NiCo3Pt in R3m, under uniaxial strain of +0.75% in the [010] direction | PET-OMat-S (machine-learned potential) | strain-induced change in total energy 0.619 meV per atom | σ_uniaxial (tensile > 0) 2.109 GPa
Pd12Cr in Im-3 | PET-OMat-S (machine-learned potential) (remark: not the ground state) | cell volume per atom 15.5 Å³ per atom
Al6Fe6Cu3Mn in C2, biaxially strained by -0.5% in the (010) plane | PBEsol | net spin moment 0.19 μB per atom
C6H4ClN3 in P-1, under an applied pressure of 1 GPa | r2SCAN+rVV10 (remark: doubtful) | orientationally averaged effective hole mass (harmonic average) 3.540 m₀
HgRb4P2 in R-3m | B3LYP | calculated minimum direct band gap 1.923 eV
Ag7Pd2 in I4/mmm | PET-OMat-S (machine-learned potential) | cell volume per atom 17.2 Å³ per atom
cubic SnCsCl3 | LDA (remark: without LO-TO splitting) | highest phonon wavenumber at q = 0 (without LO–TO splitting) 137 cm⁻¹
Ni7PtCoFe3 in Pmm2 | EAM (force field) (remark: without LO-TO splitting) | highest phonon wavenumber at q = 0 (without LO–TO splitting) 305 cm⁻¹
Zr2AuAg3K4S8 in C2 | PBEsol (remark: doubtful) | orientationally averaged effective hole mass (harmonic average) 0.772 m₀
SrAuTeF in P4/nmm | PET-MAD-S 1.6+D3(BJ) (machine-learned potential) | cell volume per atom 22.0 Å³ per atom
Pt3RuZr2Si4 in P-4m2 | MS-PBEl | near-Fermi-level density of states (DOS, window half-width ≈ 0.2 eV) 0.337 states/eV per atom
C4H12F4O2Te2Sn2 in P-1 | rVV10 | cell volume per atom 12.5 Å³ per atom
NbAs2 in C2/m, biaxially strained by +2.4% in the (001) plane | r2SCAN | lattice parameter along the a axis 9.595 Å | lattice parameter b 3.497 Å | length of lattice vector c 7.808 Å | ρ 7.148 g cm⁻³ | ⟨dNN⟩ 2.637 Å | min. Nb–1NN distance 2.679 Å [observed: NbAs2 (C2/m): a = 9.354, b = 3.381, c = 7.799 Å (on the paper's own axes); unstrained NbAs2 (monoclinic, C2/m): density = 7.41 g/cm³]
Ru6Zr2C in Fm-3m | PBEsol (remark: without LO-TO splitting) | highest phonon wavenumber at q = 0 (without LO–TO splitting) 575 cm⁻¹
ZnSnO2 in P21/m, under an applied pressure of 10 GPa | HSE06@PBE | calculated band gap 0.91 eV
HfRh5 in Cmmm, +1.5% biaxial strain in the (100) plane | MS-PBEl | near-Fermi-level density of states (DOS, window half-width ≈ 0.2 eV) 1.052 states/eV per atom